When ScGe<sub>2</sub>SbS<sub>5</sub> in P3m1, no. 156 (-2% biaxial strain in the (0001) plane) is calculated with rev-vdW-DF2, the lattice constant a is 3.732 Å, the lattice constant c is 15.52 Å, the density is 4.189 g/cm³, the mean distance to the nearest neighbour is 2.607 Å, the shortest distance from S to its first shell of neighbours is 2.496 Å and the longest distance from S to its first shell of neighbours is 2.925 Å.

When TaMnFe in Amm2, no. 38 (-3% uniaxial strain along [100]) is calculated with PBEsol, the lattice constant a is 7.594 Å, the lattice constant b is 4.754 Å, the lattice constant c is 8.192 Å, the density is 13.10 g/cm³, the mean distance to the nearest neighbour is 2.442 Å and the shortest distance from Mn to its first shell of neighbours is 2.278 Å.

We ran PBE+D3(BJ) on NbPI in P-6m2, no. 187 (+1.5% biaxial strain in the (0001) plane) and found that its lattice constant a is 3.600 Å, its lattice constant c is 11.68 Å, its density is 6.352 g/cm³, its mean distance to the nearest neighbour is 2.655 Å, its shortest distance from Nb to its first shell of neighbours is 2.485 Å and its longest distance from Nb to its first shell of neighbours is 2.825 Å.

We ran PBEsol on CsFe<sub>2</sub>SiAs in I4mm, no. 107 (no spin) and found that its lattice constant a is 3.973 Å, its lattice constant c is 13.84 Å, its density is 5.286 g/cm³ and its mean distance to the nearest neighbour is 2.518 Å.

When GeSi<sub>5</sub> in Cm, no. 8 (-1.2% biaxial strain in the (001) plane) is calculated with r2SCAN, the lattice constant a is 10.66 Å, the lattice constant b is 3.808 Å, the lattice constant c is 12.80 Å, the density is 2.725 g/cm³, the mean distance to the nearest neighbour is 2.335 Å and the shortest distance from Ge to its first shell of neighbours is 2.352 Å.

When TiNi<sub>3</sub>GeSi<sub>3</sub> in Pm, no. 6 (+3% biaxial strain in the (001) plane) is calculated with PBE, the lattice constant a is 5.859 Å, the lattice constant b is 3.137 Å, the lattice constant c is 6.034 Å, the density is 5.708 g/cm³, the mean distance to the nearest neighbour is 2.380 Å and the shortest distance from Ge to its first shell of neighbours is 2.374 Å.

We ran PBEsol on ordered BaHf<sub>0.5</sub>Zr<sub>0.5</sub>O<sub>3</sub> in P4/mmm, no. 123 and found that its lattice constant a is 4.172 Å, its lattice constant c is 8.347 Å, its density is 7.319 g/cm³ and its mean distance to the nearest neighbour is 2.254 Å.

When Ag5CuSn2 in Pmm2 (-1.5% uniaxial strain along [100]) is calculated with PBEsol, the lattice constant a is 4.641 Å, the lattice constant b is 5.844 Å, the lattice constant c is 5.136 Å, the density is 10.02 g/cm³, the mean distance to the nearest neighbour is 2.858 Å and the shortest distance from Ag to its first shell of neighbours is 2.843 Å.

We ran PBEsol on a sheet of ZrTe2 and found that its lattice constant a is 3.876 Å, its mean distance to the nearest neighbour is 2.882 Å and its height between the outermost atoms is 3.633 Å.

When EuBiO2Cl in Cmcm is calculated with PBE+U, the lattice constant a is 5.780 Å, the lattice constant b is 12.66 Å and the lattice constant c is 5.665 Å.

When holmium in P6<sub>3</sub>/mmc, no. 194 is calculated with PBE, the lattice constant a is 3.668 Å, the lattice constant c is 5.908 Å, the density is 7.957 g/cm³ and the mean distance to the nearest neighbour is 3.635 Å. When it is measured, a = 3.58, c = 5.62 Å (hcp, 298 K) and the density is 8.8 g/cm³ (298 K).

We ran PBEsol on CuFeV<sub>2</sub>O<sub>7</sub> in C2, no. 5 (+0.8% biaxial strain in the (010) plane) and found that its lattice constant a is 6.407 Å, its lattice constant b is 8.243 Å, its lattice constant c is 5.060 Å, its density is 4.276 g/cm³, its mean distance to the nearest neighbour is 1.767 Å and its shortest distance from Fe to its first shell of neighbours is 1.938 Å.

We ran PBE on Al2PSb in R3m (-3% uniaxial strain along [0001]) and found that its lattice constant a is 4.168 Å, its lattice constant c is 19.79 Å, its density is 3.458 g/cm³, its mean distance to the nearest neighbour is 2.450 Å, its shortest distance from Sb to its first shell of neighbours is 2.598 Å and its longest distance from Sb to its first shell of neighbours is 2.636 Å.

When YPd2Si2 in I4/mmm is calculated with PBEsol, the lattice constant a is 4.095 Å, the lattice constant c is 9.921 Å, the density is 7.147 g/cm³ and the mean distance to the nearest neighbour is 2.525 Å. In experiments on it, a = 4.128, c = 9.857 Å (powder, X-ray diffraction).

When Fe2Ir2O7 in Fd-3m is calculated with PBE+U, the lattice constant a is 9.833 Å.

We ran PBE on Ce3Al in P63/mmc and found that its lattice constant a is 6.703 Å, its lattice constant c is 5.300 Å, its density is 7.203 g/cm³ and its mean distance to the nearest neighbour is 3.027 Å. In the lab, it shows a = 7.043, c = 5.451 Å (diffraction) and a density of 6.342 g/cm³ (hexagonal, X-ray density).

When BiSbS<sub>2</sub>I<sub>2</sub> in Pmn2<sub>1</sub>, no. 31 (+1.5% uniaxial strain along [100]) is calculated with PBE+D3(BJ), the lattice constant a is 4.162 Å, the lattice constant b is 8.416 Å, the lattice constant c is 10.10 Å, the density is 6.090 g/cm³, the mean distance to the nearest neighbour is 2.770 Å and the shortest distance from Bi to its first shell of neighbours is 2.640 Å.

When YSc4InN6 in C2/m is calculated with PBEsol, the lattice constant a is 5.585 Å, the lattice constant b is 9.758 Å, the lattice constant c is 5.582 Å, the density is 5.410 g/cm³, the mean distance to the nearest neighbour is 2.225 Å and the β of the conventional cell is 109.3 °.

When YPt<sub>2</sub>InP in P4/nmm, no. 129 is calculated with PBEsol, the lattice constant a is 4.374 Å, the lattice constant c is 10.00 Å, the density is 10.85 g/cm³ and the mean distance to the nearest neighbour is 2.629 Å.

When MnFeCoNi in Pmm2 (+1.6% biaxial strain in the (001) plane) is calculated with PBEsol, the lattice constant a is 2.476 Å, the lattice constant b is 3.530 Å, the lattice constant c is 4.846 Å, the density is 8.955 g/cm³, the mean distance to the nearest neighbour is 2.379 Å and the shortest distance from Co to its first shell of neighbours is 2.391 Å.

We ran PBEsol on GeSi<sub>2</sub> in P-3m1, no. 164 (+1.2% biaxial strain in the (0001) plane) and found that its lattice constant a is 3.941 Å, its lattice constant c is 9.475 Å, its density is 3.357 g/cm³, its mean distance to the nearest neighbour is 2.369 Å, its shortest distance from Si to its first shell of neighbours is 2.350 Å and its longest distance from Si to its first shell of neighbours is 2.407 Å.

We ran r2SCAN on SnGeSi in Imm2, no. 44 and found that its lattice constant a is 4.130 Å, its lattice constant b is 4.165 Å, its lattice constant c is 17.81 Å, its density is 4.757 g/cm³, its mean distance to the nearest neighbour is 2.500 Å and its shortest distance from Ge to its first shell of neighbours is 2.468 Å.

When cubic SrHfO3 in Pm-3m is calculated with PBE, the lattice constant a is 4.139 Å, the density is 7.358 g/cm³, the mean distance to the nearest neighbour is 2.241 Å, the shortest distance from O to its first shell of neighbours is 2.069 Å and the longest distance from O to its first shell of neighbours is 2.069 Å. Experimentally, it has a = 4.08 Å (perovskite, cubic perovskite cell). Experimentally, SrHfO3 (orthorhombic perovskite, Pnma) has a density of 7.6 g/cm³.

We ran PBE on InAlPSb in P3m1 and found that its lattice constant a is 4.301 Å, its lattice constant c is 7.049 Å, its density is 4.331 g/cm³ and its mean distance to the nearest neighbour is 2.516 Å.

When Ti<sub>2</sub>Ta<sub>2</sub>NbRu<sub>5</sub> in P4/mmm, no. 123 is calculated with PBEsol, the lattice constant a is 3.055 Å, the lattice constant c is 16.07 Å, the density is 11.69 g/cm³ and the mean distance to the nearest neighbour is 2.660 Å.

When Er<sub>8</sub>CoGa<sub>3</sub> in P6<sub>3</sub>mc, no. 186 is calculated with PBE, the lattice constant a is 9.915 Å and the lattice constant c is 6.876 Å. Experimentally, Er8CoGa3 (P63mc) has a = 9.918, c = 6.813 Å (Pr8CoGa3 type).

When Y<sub>3</sub>Pd<sub>4</sub> in R-3, no. 148 is calculated with r2SCAN, the lattice constant a is 13.21 Å, the lattice constant c is 5.734 Å, the density is 7.963 g/cm³, the mean distance to the nearest neighbour is 2.852 Å, the shortest distance from Y to its first shell of neighbours is 2.849 Å and the longest distance from Y to its first shell of neighbours is 3.477 Å.

We ran PBE on ordered CuAl<sub>0.5</sub>Ga<sub>0.5</sub>S<sub>2</sub> in I-4, no. 82 (-1% biaxial strain in the (001) plane) and found that its lattice constant a is 5.300 Å, its lattice constant c is 10.71 Å, its density is 3.884 g/cm³, its mean distance to the nearest neighbour is 2.293 Å, its shortest distance from Ga to its first shell of neighbours is 2.316 Å and its longest distance from Ga to its first shell of neighbours is 2.316 Å.

We ran rev-vdW-DF2 on AgBiNH in R3m, no. 160 and found that its lattice constant a is 3.357 Å, its lattice constant c is 19.54 Å, its density is 8.670 g/cm³ and its mean distance to the nearest neighbour is 2.119 Å.

We ran PBE on Sc7InN8 in C2/m (+1% biaxial strain in the (010) plane) and found that its lattice constant a is 11.23 Å, its lattice constant b is 6.385 Å, its lattice constant c is 5.613 Å, its density is 4.741 g/cm³, its mean distance to the nearest neighbour is 2.244 Å and its shortest distance from In to its first shell of neighbours is 2.331 Å.

We ran PBE on AuCuSn<sub>8</sub> in C222, no. 21 (-0.5% biaxial strain in the (001) plane) and found that its lattice constant a is 6.613 Å, its lattice constant b is 11.65 Å, its lattice constant c is 6.553 Å, its density is 7.963 g/cm³, its mean distance to the nearest neighbour is 2.815 Å and its shortest distance from Au to its first shell of neighbours is 2.904 Å.

We ran r2SCAN on B<sub>6</sub>N<sub>5</sub>As in Cm, no. 8 and found that its lattice constant a is 10.08 Å, its lattice constant b is 2.687 Å, its lattice constant c is 6.534 Å, its density is 4.099 g/cm³, its mean distance to the nearest neighbour is 1.606 Å and its β of the conventional cell is 106.2 °.